Simulation summary

Compound; Space group; Functional; Volume per atom [Å³ per atom]; measured
cubic PbPd2Mg; Fm-3m; r²SCAN; 17.8; -
rutile PdF2; P42/mnm; GGA-PBE; 14.5; volume = 13.87 Å³/atom (diffraction)
Cs2TlGaF6; P-3m1; r²SCAN; 23.8; -
orthorhombic barium vanadium sulfide; Fdd2; r²SCAN; 23.1; BaVS3 (P63/mmc): volume = 22.06 Å³/atom (diffraction)
K2ZrIrO6; Fm-3m; r²SCAN; 12.9; -
cubic ReZnCl6; Fm-3m; r²SCAN; 27.8; -
triclinic TiK2SiO5; P1; r²SCAN; 17.3; -
rhombohedral CdCu3CsF12; R-3m; r²SCAN; 16.4; -